Calculated properties

compound & symmetry & case & theory & remark & basal-plane ρ$_e$-ph at 300 K [uOhm cm] & phonon resistivity ρ$_{ph}$ parallel to c at T = 300 K [uOhm cm] & e-ph coupling constant & electron mean free path λ (300 K) [nm] & experimental value \\
\hline
LaNiBN & P4/nmm, No. 129 & - & DFT-PBEsol & - & 18.73 & 45.02 & 0.528 & 5.806 & - \\
ZrNbN & P3m1, No. 156 & lattice fixed to that of ZrWN & DFT-PBEsol & - & 36.03 & 27.90 & 0.324 & 7.582 & - \\
α-nickel monosulfide & P6$_3$/mmc, No. 194 & at 10 GPa & DFT-PBEsol & - & 44.97 & 23.89 & 0.693 & 3.492 & - \\
EuGe2-type calcium disilicide & - & - & DFT (r2SCAN) & - & 20.75 & 33.19 & 0.198 & 19.43 & CaSi2 (6-layer polytype, R-3m): resistivity 63 μΩ cm (single crystal, 295 K) \\
TaTiC$_2$ & P4/nmm, No. 129 & 2:2 superlattice & DFT-PBEsol & - & 13.05 & 30.60 & 0.397 & 8.115 & - \\
Ti$_2$Mo$_3$ & R$\bar{3}$m, No. 166 & - & DFT-PBEsol & - & 29.76 & 23.20 & 0.566 & 4.984 & - \\
HfTi$_2$NbN$_4$ & P$\bar{6}$m2, No. 187 & lattice fixed to that of HfZr$_2$NbN$_4$ & DFT-PBEsol & - & 175.8 & 31.24 & 0.839 & 2.281 & - \\
SrAl$_2$Ge$_2$ & P$\bar{3}$m1, No. 164 & - & DFT-PBEsol & doubtful & 53.84 & 160.6 & 0.194 & 13.67 & - \\